cubic antiperovskite Ca3GeO / PBEsol / G_Hill: 52.88 GPa / Hill-averaged Young's modulus: 124.0 GPa / elastic tensor component C11: 134.5 GPa / elastic tensor component C12: 27.26 GPa / elastic tensor component C44: 52.39 GPa / Poisson's ratio (Voigt–Reuss–Hill average): 0.172
monoclinic BaZrHf2O7 [C2] / SevenNet-0 (machine-learned potential) / G_Hill: 41.65 GPa / Hill-averaged Young's modulus: 112.4 GPa / Poisson's ratio (Voigt–Reuss–Hill average): 0.349 / speed of sound (longitudinal, polycrystalline): 4.845 km s⁻¹ / polycrystalline shear wave velocity: 2.331 km s⁻¹ / ΘD (elastic): 325.8 K
cubic Ta7Fe [Im-3m] / EAM (force field) / G_Hill: 58.13 GPa / Hill-averaged Young's modulus: 157.6 GPa / elastic tensor component C11: 217.6 GPa / elastic tensor component C12: 164.7 GPa / elastic tensor component C44: 97.76 GPa / Poisson's ratio (Voigt–Reuss–Hill average): 0.356
tetragonal Al8Ge [I4/mmm] / PET-MAD-S 1.6 (machine-learned potential) / G_Hill: 24.64 GPa / Hill-averaged Young's modulus: 67.14 GPa / elastic tensor component C11: 116.8 GPa / elastic tensor component C12: 59.73 GPa / elastic tensor component C13: 68.39 GPa / elastic tensor component C33: 105.5 GPa
MgSb2O6 [P-31m] / vdW-DF2 / G_Hill: 58.94 GPa / Hill-averaged Young's modulus: 149.8 GPa / elastic tensor component C11: 246.5 GPa / elastic tensor component C12: 106.4 GPa / elastic tensor component C13: 51.43 GPa
tetragonal In4PAs2Sb [I-4] / PET-OMAD-S (machine-learned potential) / G_Hill: 24.71 GPa / Hill-averaged Young's modulus: 64.14 GPa / elastic tensor component C11: 74.06 GPa / elastic tensor component C12: 42.79 GPa / elastic tensor component C13: 41.89 GPa / elastic tensor component C33: 74.10 GPa
ZrVCu2Ga4 [P4mm] / PET-OMat-S (machine-learned potential) / G_Hill: 52.77 GPa / Hill-averaged Young's modulus: 134.2 GPa / elastic tensor component C11: 145.8 GPa / elastic tensor component C12: 77.63 GPa / elastic tensor component C13: 75.20 GPa / elastic tensor component C33: 136.1 GPa
cubic MgV2O4 [Fd-3m], at the lattice parameters of MgCo2O4 / PET-OMat-S (machine-learned potential) / G_Hill: 24.86 GPa / Hill-averaged Young's modulus: 72.41 GPa / elastic tensor component C11: 289.3 GPa / elastic tensor component C12: 272.7 GPa / elastic tensor component C44: 49.66 GPa / Poisson's ratio (Voigt–Reuss–Hill average): 0.457
Ca3SnSe4 [P4/mmm] / r²SCAN / G_Hill: 32.99 GPa / Hill-averaged Young's modulus: 81.76 GPa / elastic tensor component C11: 96.92 GPa / elastic tensor component C12: 42.50 GPa / elastic tensor component C13: 18.38 GPa
hexagonal Hf6CuTe2 [P-62m] / PET-MAD-S 1.6 (machine-learned potential) / G_Hill: 67.82 GPa / Hill-averaged Young's modulus: 171.9 GPa / elastic tensor component C11: 217.1 GPa / elastic tensor component C12: 78.34 GPa / elastic tensor component C13: 84.47 GPa / elastic tensor component C33: 183.8 GPa
MnFe3PtCo [Pmm2] / PET-OMat-S (machine-learned potential) / G_Hill: 85.46 GPa / Hill-averaged Young's modulus: 119.0 GPa / Poisson's ratio (Voigt–Reuss–Hill average): -0.304 / speed of sound (longitudinal, polycrystalline): 3.505 km s⁻¹ / polycrystalline shear wave velocity: 2.752 km s⁻¹ / ΘD (elastic): 384.5 K
orthorhombic CO2 [Pnma] / HSE06+D3 / G_Hill: 3.26 GPa / Hill-averaged Young's modulus: 8.42 GPa / Poisson's ratio (Voigt–Reuss–Hill average): 0.293; vs experimental value: CO2 (Pa-3): Poisson's ratio 0.26 (80 K); CO2 (solid, Pa-3): Young's modulus 13.12 GPa (80 K)
tetragonal GaAl4N2As3 [I-4m2], at the lattice parameters of InAl4N2As3 / PET-MAD-S 1.6 (machine-learned potential) / G_Hill: 56.94 GPa / Hill-averaged Young's modulus: 137.4 GPa / elastic tensor component C11: 155.7 GPa / elastic tensor component C12: 27.21 GPa / elastic tensor component C13: 51.73 GPa / elastic tensor component C33: 130.4 GPa
tetragonal LuFeC2 [P4/nmm] / PET-OMat-S (machine-learned potential) / G_Hill: 96.94 GPa / Hill-averaged Young's modulus: 248.8 GPa / elastic tensor component C11: 323.6 GPa / elastic tensor component C12: 135.7 GPa / elastic tensor component C13: 106.2 GPa / elastic tensor component C33: 380.6 GPa
orthorhombic MoAu5 [Cmmm] / SevenNet-l3i5 (machine-learned potential) (remark: not the ground state) / G_Hill: 15.63 GPa / Hill-averaged Young's modulus: 45.19 GPa / Poisson's ratio (Voigt–Reuss–Hill average): 0.446 / speed of sound (longitudinal, polycrystalline): 3.106 km s⁻¹ / polycrystalline shear wave velocity: 0.969 km s⁻¹ / ΘD (elastic): 125.5 K
trigonal GaAl3P3As [P3m1] / PBEsol / G_Hill: 44.04 GPa / Hill-averaged Young's modulus: 112.1 GPa / elastic tensor component C11: 147.1 GPa / elastic tensor component C12: 55.91 GPa / elastic tensor component C13: 41.01 GPa